Computed values

1. ReSi [P213]: r2SCAN volume per atom 13.6 A^3/atom; vs measured: volume = 13.61 Å³/atom (diffraction)
2. Li8PtO6 [R-3]: r2SCAN volume per atom 8.4 A^3/atom
3. CsYO2 [P63/mmc]: r2SCAN volume per atom 18.5 A^3/atom
4. ScHfGaGe3 [Amm2]: r2SCAN volume per atom 17.9 A^3/atom